Simulation summary

Na3VB6O13 (P212121) by MS2 → V/N 10.6 Å³ per atom; vs measured: volume = 10.77 Å³/atom (273 K, diffraction)
WAl4 (Cm) by RPBE → V/N 16.5 Å³ per atom
B2 CoAl by RPBE → V/N 11.9 Å³ per atom
NiSO4·H2O (C2/c) by RPBE → V/N 10.5 Å³ per atom; vs measured: volume = 9.53 Å³/atom (diffraction)
B1 TaC by vdW-DF-cx → V/N 11.0 Å³ per atom; vs measured: volume = 11.04 Å³/atom (diffraction)
cementite (Fe3C) (Pnma) by rev-vdW-DF2 → V/N 9.3 Å³ per atom; vs measured: volume = 9.67 Å³/atom (120 K, diffraction)
jeppeite (K2Ti6O13) (C2/m) by PBE0 → V/N 12.6 Å³ per atom; vs measured: volume = 12.73 Å³/atom (diffraction)
K2CuIn3Se6 (C2/c) by DFT-PBE → V/N 30.7 Å³ per atom; vs measured: volume = 28.88 Å³/atom (293 K, diffraction)